Calculated properties

[GGA-PBE] (101) tetragonal CsFe₂As₂ surface (I4/mmm), film 7.2 angstroms in thickness: WF = 3.5 eV [measured: CsFe2As2 (122-type iron arsenide, I4/mmm): work function 1.3 eV ((001) face, photoemission spectroscopy)]